First-principles data

hexagonal AcN [P63mc, #186], donors: 5, acceptors: 5, bias: 0.97
functional: HSE06 with spin-orbit coupling
calculated excess of the smallest direct bandgap over the fundamental bandgap: 0.67 eV
n-side electron DOS mass: 0.27 mₑ

hexagonal LuAuS2 [P63/mmc, #194], (10-10)-oriented surface
functional: r2SCAN
ionisation energy: 6.0 eV

rhombohedral CdInSbTe [R3m, #160]
functional: AMSET without the carriers' screening of phonons (r2SCAN's bands fitted to HSE06's, with spin-orbit coupling)
hole mobility at 600 K (AMSET): 91 cm2/V·s
p-type PF_max (AMSET, 600 K): 17.5 μW/(cm K²)
S (AMSET, p = 10¹⁹ cm⁻³, T = 600 K): 298 uV/K
figure of merit zT at 600 K and optimal hole doping, using an assumed value of κl: 0.58
AMSET hole mobility along the second-best axis at 600 K: 117 cm2/V·s
hole POP scattering rate at 600 K (undoped crystal): 50.7 per ps

cubic Mg3ZnO4 [Pm-3m, #221]
functional: HSE06
calculated VBM–CBM gap: 4.2 eV

tetragonal Rh3ZnAl2 [P4/mmm, #123], (110)-oriented surface
functional: r2SCAN
γ_surf: 2.2 J m-2

tetragonal Li4Hg3Pb [P4/mmm, #123]
functional: r2SCAN+rVV10, with independent particles
extinction coefficient k of the film at 365 nm: 2.87
365 nm refractive index (RI) of the film: 0.50

tetragonal HoZnAsO [P4/nmm, #129]
functional: the Bethe-Salpeter equation for an X-ray absorption spectrum (on r2SCAN's bands)
Bethe–Salpeter O 1s photoabsorption cross section at the lowest-energy peak: 1.33 Mb

rhombohedral GaAlSb2 [R3m, #160]
functional: strained cells' levels (r2SCAN, without spin-orbit coupling)
hole deformation potential: 3.0 eV

stannite Cu2HgGeTe4 [I-42m, #121], temperature: 300
functional: Boltzmann equation in the hybrid HSE06
remark: k-mesh untested
average lattice thermal conductivity at room temperature from the Boltzmann transport equation (HSE06): 2.71 W/m·K
lowest principal lattice thermal conductivity (LTC) at room temperature from an HSE06 phonon BTE calculation: 2.29 W/m·K
ratio of κL along the most conductive direction to that along the least conductive at room temperature (Boltzmann transport, HSE06): 1.27

AuSbAs [P213]
functional: r2SCAN
magnetization M: 0.0 μ_B/atom

monoclinic Cu2CoSiO5 [C2/c, #15]
functional: r2SCAN+U
formation energy per atom: -1.5 eV atom⁻¹

hexagonal Hf3Sn [P63/mmc, #194], (20-21)-oriented surface
functional: r2SCAN
work function: 4.1 eV

orthorhombic K2CuSb [Cmcm, #63]
functional: HSEsol
magnetization M: 0.0 μ_B/atom

fresnoite-type K2V3O8
functional: HSE06
calculated VBM–CBM gap: 2.9 eV
measured: optical gap 0.5 eV (in the basal plane, ab-plane reflectance with Kramers-Kronig analysis)

monoclinic Cu2ZnSiTeS3 [Cm, #8]
functional: r2SCAN+rVV10
magnetization M: 0.0 μ_B/atom

HgZnSeS [R3m]
functional: AMSET without the carriers' screening of phonons (r2SCAN's bands fitted to HSE06's, with spin-orbit coupling)
POP share of the total electron scattering rate at 900 K (pure crystal): 97 %
n-type power factor anisotropy at 900 K (AMSET, best-axis peak over worst-axis value at the same doping): 1.1
maximum n-type power factor along the best axis at 900 K (AMSET): 4.5 μW/(cm K²)
electron conductivity σn at 900 K (10¹⁹ electrons/cm³, AMSET): 126 S/cm
electron mobility at n = 10¹⁹ cm⁻³ and 900 K (AMSET): 79 cm2/V·s